Calculated properties

[G0W0 from r2SCAN] SnGeO3 in R-3, start: r²SCAN: least direct gap by G0W0 from r2SCAN = 4.51 eV, excess of the least direct gap over the band gap by G0W0 from r2SCAN = 1.02 eV
[r2SCAN+rVV10 with independent particles and HSE06's gap] Tc4O11F6 in P-1: electronic permittivity by independent particles = 4.85, spread of the onset of absorption between polarisations = 0.36 eV, limiting solar efficiency of a film 500 nm thick = 14.1 %, absorption coefficient at 589 nm = 0.00 per μm
[r2SCAN] RaSrHf2O6 in Cmmm: net magnetic moment = 0.00 μB per atom
[PBEsol] Zr6ReBi2 in P-62m: logarithmic mean energy of the phonons that couple = 9.6 meV, London penetration depth without defects = 130 nm, coherence length without defects = 5 nm, spread of the superconducting gap over the Fermi surface = 31 %, product of λ and the phonons' mean square energy = 270 meV²
[r2SCAN] ScAlF6 in R-3: highest zone-centre line's slope with pressure = -7.05 cm⁻¹ per GPa, highest zone-centre line's Grüneisen parameter = -0.18, highest Raman-active line's slope with pressure = -7.05 cm⁻¹ per GPa, least Grüneisen parameter of a zone-centre line above 50 cm⁻¹ = -0.18, bulk modulus under hydrostatic pressure = 17 GPa, highest vibration at Γ, without the longitudinal shift = 667 cm⁻¹
[Boltzmann transport at a constant relaxation time (r2SCAN's bands fitted to HSE06's, with spin-orbit coupling)] Cs2Ni3S4 in Fmmm, temperature: 600, bands: hse06, doping: 21: Seebeck coefficient with 10²¹ holes per cm³ at 600 K from the bands alone = 114 μV/K, conductivity mass with 10²¹ holes per cm³ at 600 K = 1.47 mₑ, complexity factor with 10²¹ holes per cm³ at 600 K = 1.7, peak power factor with holes at 600 K for 10 fs = 28.6 μW/(cm K²), peak power factor with holes at 600 K for 10 fs along the best axis = 42.8 μW/(cm K²), ratio of the best axis's peak power factor with holes at 600 K to the worst axis's at that doping = 651.7
[r2SCAN+rVV10] antiperovskite Y3SnC: density = 5.71 g/cm³, energy above competing phases = -38 meV/atom, cohesive energy = 5.65 eV/atom, states at Fermi level = 0.43 per eV per atom
[r2SCAN+rVV10] LiAuNb2O6 in R3: net magnetic moment = 0.00 μB per atom
[at 0 K, r2SCAN] NbSbO4 in Pna21: largest clamped Pockels coefficient r = 14.88 pm/V, clamped n³r in the best direction = 200.5 pm/V, largest clamped n³r over the permittivity along the field = 2.54 pm/V
[r2SCAN+rVV10] Mo2SBr2 in Cmcm: net magnetic moment = 0.00 μB per atom
[r2SCAN] triclinic CaGe2O5: volume = 11.4 Å³ per atom [measured: volume 11.35 Å³/atom (diffraction)]
[r2SCAN+rVV10] KBa4P3 in I4/mcm: net magnetic moment = 0.00 μB per atom
[r2SCAN, with a core hole] CsCl-type MgRh in Pm-3m, element: Rh: mean Rh 3d5/2 binding energy with a core hole = 305.97 eV, range of the Rh 3d5/2 binding energies over the sites = 0.00 eV
[r2SCAN] NaAu5Ga3 in C2: formation energy = -0.20 eV per atom
[r2SCAN+rVV10] Sn(OH)2 in Fdd2: density = 4.28 g/cm³
[HSE06] ZnGeAsP in Pmc21: volume = 21.4 Å³ per atom